{"compound": "tetragonal TaRuAu(110)", "space_group": "I4mm", "system": "11.7 Å film", "method": "PET-OMAD-S (machine-learned potential)", "surface formation energy [J/m2]": 1.9}
{"compound": "tetragonal YbRu2Si2", "space_group": "I4/mmm", "system": "V_Si⁰, 25-atom cell", "method": "GGA-PBEsol", "remark": "doubtful: the average over energy may be far from the value at the Fermi level itself, and can even change the other way", "density of states within about 0.4 eV of the Fermi energy [states/eV per atom]": 3.167}
{"compound": "monoclinic Cs4IrSO3", "space_group": "Cm", "method": "DFT-LDA", "remark": "doubtful: the smearing may have much effect on the result", "magnetization M [μ_B/atom]": 0.1}
{"compound": "orthorhombic AgAlO2", "system": "vanadium-for-Ag substitution, 1 in 8", "method": "DSH", "remark": "doubtful: the moment doesn't fit the electron count, so bands are partly filled on this k-mesh", "calculated largest eigenvalue gap in the neighborhood of the Fermi level [eV]": 1.305, "calculated energy separation between the highest filled and lowest empty states [eV]": 0.000, "total magnetic moment per cell [μB]": 3.5, "largest atomic spin magnetic moment [μB]": 2.457, "lab value": "undoped AgAlO2 (Pna21): band gap = 2.95 eV (powder)"}
{"compound": "HfVS2Se2", "system": "In_V in a sheet, 1 in 6", "method": "r2SCAN meta-GGA", "ΔE_sub [eV]": 1.8}
{"compound": "orthorhombic BaAu2SiSe4(001)", "space_group": "I222", "system": "12.4 Å film", "method": "r2SCAN meta-GGA", "CBM depth below vacuum [eV]": 3.7}
{"compound": "orthorhombic Pt2Cu5Zn", "space_group": "Pbam", "system": "Zn_Pt⁰, 32-atom cell", "method": "r2SCAN meta-GGA", "density of states within about 0.4 eV of the Fermi energy [states/eV per atom]": 0.235}
{"compound": "tetragonal Ru3CoAl4", "space_group": "P4/mmm", "method": "GGA-PBEsol", "density of states within about 0.4 eV of the Fermi energy [states/eV per atom]": 0.695}
{"compound": "YGaF6", "space_group": "Fm-3m", "system": "(001) surface, 12.2 Å film", "method": "HISS", "CBM depth below vacuum [eV]": 2.6}
{"compound": "YTaO4", "space_group": "Pmn21", "system": "(100) surface, 7.1 Å film", "method": "HSE06 hybrid DFT", "calculated Eg (direct) [eV]": 4.946, "lab value": "bulk YTaO4 (C2/c): band gap = 5.0 eV (transmittance)"}
{"compound": "orthorhombic MgYAl4(100)", "space_group": "Immm", "system": "8.9 Å film", "method": "HSE06 hybrid DFT", "calculated energy band gap [eV]": 0.0}
{"compound": "monoclinic ordered CdTe0.25Se0.5S0.25", "space_group": "Cm", "method": "SevenNet-l3i5 (machine-learned potential)", "GH [GPa]": 12.97, "modulus of elasticity (Hill average) [GPa]": 35.40, "highest Γ-point phonon frequency of the simulation cell [cm-1]": 235.8, "mixing energy relative to Cd2SeS and Cd2TeSe in the Pmc21 structure [meV atom⁻¹]": 11.01, "Poisson's ratio (Voigt–Reuss–Hill average)": 0.365, "longitudinal wave velocity of the polycrystalline aggregate [km s⁻¹]": 3.410}